TlAgS [#194] | r²SCAN | formation energy -0.28 eV/atom; vs experiment: TlAgS (phase not stated): formation enthalpy -72.9 kJ/mol (298 K, EMF)
LuAgCu₄S₄ [#10] | HSE06 | formation energy -0.75 eV/atom
Ta3W6As [P4/nmm] | r²SCAN | formation energy -0.15 eV/atom
MnO₂ [#10] | r²SCAN+U | formation energy -1.80 eV/atom; vs experiment: MnO2 (pyrolusite, P42/mnm): formation enthalpy -520.9 kJ/mol (298 K)
Ir6PtB3 [P-6m2] | PBEsol | formation energy -0.15 eV/atom
CrPuO₆ [#84] | r²SCAN+U | formation energy -2.21 eV/atom
AgSbSe₂ [#166] | r²SCAN | formation energy -0.21 eV/atom; vs experiment: AgSbSe2 (Fm-3m): formation enthalpy -91 kJ/mol (298 K, EMF)
WCo₅P₃ [#38] | r²SCAN | formation energy -0.35 eV/atom
Hg₂GeS₄ [#82] | r²SCAN+rVV10 | formation energy -0.30 eV/atom
ReO₃Cl [#14] | r²SCAN+rVV10 | formation energy -1.46 eV/atom
(HClO)(Cl2) [P21] | r²SCAN+D4 | formation energy -0.31 eV/atom
Mg2GeTeBr4 [P-3m1] | r²SCAN+rVV10 | formation energy -1.29 eV/atom
LaSeI [#62] | PBE | formation energy -1.78 eV/atom
CaIrSi [Pnma] | r²SCAN | formation energy -0.85 eV/atom
NaH [#221] | r²SCAN | formation energy -0.13 eV/atom; vs experiment: NaH (Fm-3m): formation enthalpy -56.3 kJ/mol (at 298 K, from a table of selected values)
Ta₃W₂C₄ [#166], non-spin-polarized | r²SCAN | formation energy -0.44 eV/atom
CaCrF₄ [#2] | r²SCAN+U | formation energy -3.43 eV/atom
TiNb₃S₆ [#182] | r²SCAN | formation energy -1.47 eV/atom
rhombohedral CsGeI₃ | PBE | formation energy -0.85 eV/atom
InGaF4 [P4/mbm] | r²SCAN+rVV10 | formation energy -2.56 eV/atom
BeGa₂O₄ [#11], non-spin-polarized | r²SCAN+U | formation energy -2.37 eV/atom
LaCoO₃ [#15] | r²SCAN+U | formation energy -2.54 eV/atom; vs experiment: LaCoO3 (R-3c): formation enthalpy -1232 kJ/mol (powder, 298.15 K, acid solution calorimetry)
CrWO₄ [#71] | r²SCAN | formation energy -2.33 eV/atom
SrMnOF₄ [#11] | r²SCAN+U | formation energy -3.09 eV/atom